{"formula": "CdSn3O4", "sg": "I4mm", "case": "at 2 GPa", "xc": "rVV10", "V/N [Å³/atom]": 17}
{"formula": "Ta-Pt-Ni compound TaPt4Ni4", "sg": "I4/mmm", "xc": "WC", "DOS within ~0.2 eV of E_F [states/eV per atom]": 1.166, "spin polarization P close to the Fermi level [%]": -22.55, "maximum site-projected spin moment [Bohr magnetons]": 0.197}
{"formula": "chalcopyrite silver gallium disulfide", "case": "(100) in-plane biaxial strain of +1.6%", "measured": "unstrained AgGaS2 (I-42d): density = 4.7 g/cm³; unstrained AgGaS2 (chalcopyrite, I-42d): a = 5.755, c = 10.28 Å (298 K)", "xc": "HSE06", "cell parameter along the c axis [angstrom]": 10.62, "density [g/cm³]": 4.571, "mean nearest-neighbor separation [angstrom]": 2.365, "shortest bond length from Ag to its first coordination sphere [angstrom]": 2.573, "largest Ag–ligand distance in the first coordination shell [angstrom]": 2.579, "ε_⊥ (normal to the (100) plane) [%]": -1.999}
{"formula": "Pd9NiAg2", "sg": "P4/mmm", "case": "-2% biaxial strain in the (001) plane", "xc": "r2SCAN", "remark": "doubtful: the k-mesh, or the interpolation on it, may be too coarse", "maximum site-projected spin moment [Bohr magnetons]": 1.061}
{"formula": "Co2NiIr2Al5", "sg": "P-1", "case": "C2/m order", "xc": "HSE06", "DOS within ~0.4 eV of E_F [states/eV per atom]": 0.214, "spin polarization P close to the Fermi level [%]": 21.33, "maximum site-projected spin moment [Bohr magnetons]": 1.415}
{"formula": "tetragonal barium molybdate(VI)", "case": "+3% [100] uniaxial strain, lateral dimensions fixed", "measured": "BaMoO4 (I41/a): optical gap = 4.43 eV (at an unstated temperature, by optical absorption, on a single crystal)", "xc": "r2SCAN", "computed energy band gap [eV]": 4.4}
{"formula": "In3Ga4Sb3As4", "sg": "R3m", "case": "under an applied pressure of 6 GPa", "xc": "PBEsol", "V/N [Å³/atom]": 25}
{"formula": "Cu2HfSSe2", "sg": "C2/m", "case": "+2.4% [010] uniaxial strain", "xc": "r2SCAN", "computed minimum vertical band gap [eV]": 1.038}
{"formula": "Ti-Ni-Au compound TiNi4Au", "sg": "F-43m", "case": "under an applied pressure of 10 GPa", "xc": "optB88-vdW", "DOS within ~0.2 eV of E_F [states/eV per atom]": 0.635}
{"formula": "Pt4SnS6Se4", "sg": "P3m1", "case": "under an applied pressure of 0.5 GPa", "xc": "r2SCANh", "computed energy band gap [eV]": 0.8}
{"formula": "Zr-Ru-Pt compound Zr3Ru2Pt", "sg": "P4/mmm", "case": "(001)-plane biaxial strain: +3%, cell clamped out of plane", "xc": "LAK", "DOS within ~0.2 eV of E_F [states/eV per atom]": 0.682}
{"formula": "ordered GaP0.2As0.8", "sg": "Imm2", "xc": "PBEsol", "ΔE_f [eV atom⁻¹]": -0.3}